Simulation summary

| compound | symmetry | system | functional | remark | result | lab value |
|---|---|---|---|---|---|---|
| Na2H4InO4Cl | P4/nmm | - | DFT (PBEsol) | - | bulk modulus K 31 GPa | - |
| hexagonal NbW2AlC2 | P6_3/mmc | - | SevenNet-l3i5 (machine-learned potential) | - | lowest q = 0 optical phonon frequency ν_opt (minus sign if imaginary) 38.93 cm⁻¹ | - |
| rhombohedral LiSc2NbO6 | R3 | - | MACE-MPA-0 (machine-learned potential) | - | C44 50.62 GPa; Poisson's ratio νH in the Hill approximation 0.239; vL (polycrystal) 6.556 km/s; polycrystalline shear wave velocity 3.839 km/s; ΘD (elastic) 553.4 K | - |
| rhombohedral Na3InCl6 | R3 | pressure: 1 GPa | DD-r²SCANH | - | calculated electronic band gap 7.29 eV | - |
| orthorhombic CrOs3Al2 | Cmmm | - | PBEsol+DMFT | - | largest long-lived d-shell local moment in the paramagnetic state 0.721 μB; max. instantaneous d moment 2.004 μB; mass enhancement m*/m 1.320 | - |
| cubic Cu4Al | P2_13 | +1% equibiaxial strain in (001) | DFT (PBEsol) | - | average volume per atom 12.2 Å³/atom | - |
| C18H8N4S2 | C2/m | - | HSE06+D3(BJ) | - | average electron effective mass 1.54 m_e | - |
| wolframite-type GaTaO4 | P2/c | +2% biaxial strain in the (001) plane | mBJ | - | calculated electronic band gap 5.03 eV | unstrained GaTaO4 (P2/c): band gap 4.61 eV (powder, diffuse reflectance) |
| Ir2CoPdSi2 | P3m1 | -3% biaxial strain in the (0001) plane, other dimensions held | HSEsol | doubtful | E_strained − E_unstrained 48.28 meV atom⁻¹; average in-plane stress (tensile positive) -20.73 GPa | - |
| orthorhombic ZrZnInAl | Pmmm | - | DFT (PBEsol) | - | density of states N(E) averaged over approximately EF ± 0.2 eV 0.260 states/eV per atom; Fermi velocity averaged over the Fermi surface 8.019 10⁵ m/s; Voigt–Reuss–Hill shear modulus 68.27 GPa; E_Hill 168.2 GPa; Poisson's ratio νH in the Hill approximation 0.232; vL (polycrystal) 5.330 km/s | - |
| cubic Sc3Cu | Pm-3m | - | DFT-LDA | doubtful: the average over energy may be far from the value at the Fermi level itself, and can even change the other way | density of states N(E) averaged over approximately EF ± 0.2 eV 1.843 states/eV per atom | - |
| GaAl4N5 | I4/m | -1.5% uniaxial strain along [100] | DD-r²SCANH | - | calculated electronic band gap 5.50 eV | - |
| monoclinic Cu2HgSnSSe3 | Cm | - | SCAN | doubtful: it includes the strain energy of another functional's geometry | E_form -0.30 eV atom⁻¹ | - |
| tetragonal Ir3Al | I4/mcm | +2% equibiaxial strain in (001) | r2SCAN meta-GGA | - | out-of-plane strain normal to (001) -2.088 % | - |
| Fe2Co3 | P3m1 | -2% uniaxial strain along [0001] | DFT (PBEsol) | - | average transverse strain 0.508 % | - |
| cubic TlPtF3 | Pm-3m | - | HSE06 hybrid DFT | - | lowest q = 0 optical phonon frequency ν_opt (minus sign if imaginary) 35.13 cm⁻¹ | - |
| monoclinic C7H4BrNO | P2_1 | - | PET-MAD-S 1.6+D3(BJ) (machine-learned potential) | - | average volume per atom 11.6 Å³/atom | volume 11.71 Å³/atom (100 K, diffraction) |
| monoclinic Ga2Al2NP3 | Cm | - | PET-OMat-S (machine-learned potential) | without LO-TO splitting | highest phonon wavenumber at q = 0 (without LO–TO splitting) 552 cm⁻¹ | - |
| RbPrTe2 | R-3m | - | PBEsol+U+SOC | - | largest local magnetic moment (spin contribution) 1.860 μB; largest single-atom μ_orb (magnitude) 2.364 μB | - |
| monoclinic RhCu7 | P2/m | - | DFT (PBEsol) | - | average volume per atom 11.7 Å³/atom | - |
| Ru2Co2Cu | I4mm | - | r2SCAN meta-GGA | doubtful | Voigt–Reuss–Hill shear modulus 95.97 GPa; E_Hill 250.3 GPa; C11 339.5 GPa; C12 139.0 GPa; C13 183.1 GPa; C33 239.9 GPa | - |
| monoclinic Sr5N2SeS | Cm | - | RS-DDH | - | calculated electronic band gap 1.77 eV | - |
| Rh | - | -1% strain applied along the [110] axis | MEAM (force field) | - | E_strained − E_unstrained 1.835 meV atom⁻¹; axial stress under uniaxial loading (tensile positive) -4.346 GPa | - |
| Li2SrNb2O7 | I4/mmm | +0.5% biaxial strain in the (001) plane | r2SCAN meta-GGA | - | E_strained − E_unstrained 0.584 meV atom⁻¹; average in-plane stress (tensile positive) 1.744 GPa | - |
| cubic Mg6TiO8 | Fm-3m | +2% strain applied along the [001] axis | MS1 | - | mh* (harmonic average over directions) 1.949 m_e | - |
| orthorhombic Y2ScIrIn3Sn2 | Amm2 | - | r2SCAN meta-GGA | - | E_form -0.72 eV atom⁻¹ | - |
| cubic Mn3Ge | Pm-3n | - | rev-vdW-DF2 | - | E_form -0.04 eV atom⁻¹ | - |
| tetragonal TiMoCo4Ag2 | P-4m2 | - | r²SCAN+rVV10 | - | density of states N(E) averaged over approximately EF ± 0.2 eV 0.542 states/eV per atom | - |
| monoclinic Ti3Cu7 | C2/m | - | MACE-MPA-0 (machine-learned potential) | - | lowest q = 0 optical phonon frequency ν_opt (minus sign if imaginary) 27.88 cm⁻¹ | - |
| monoclinic In2Se | C2/m | -2.4% equibiaxial strain in (100) | WC | - | density of states N(E) averaged over approximately EF ± 0.2 eV 0.235 states/eV per atom | - |
| tetragonal UNi2P2 | P4/nmm | - | LDA+SOC | - | magnetic moment per atom 0.28 μB per atom | - |
| orthorhombic Sr2CaSe3 | Cmcm | - | DFT (PBEsol) | - | mh* (harmonic average over directions) 0.334 m_e | - |